DFT results

According to GGA-PBEsol, Sc8As4S3 [C2/m] has a shear modulus of 58 GPa and a modulus of elasticity of 143 GPa. According to r²SCAN, Mg3Nb4O12F2 [R-3m] has a mean atomic volume of 12.7 Å^3/atom. At the the study of doping limits (r2SCAN+rVV10, against HSE06's band edges) level, Er2TeSe2 [#71] shows an n-type Fermi-level limit below EC of -0.57 eV and a p-type pinning energy relative to the VBM of 0.40 eV. At the HSE06+D3 level, BaTeO3 [#11] shows a mean atomic volume of 17.9 Å^3/atom. Experiment gives BaTeO3 (P21/m) a volume of 18.76 Å³/atom (diffraction).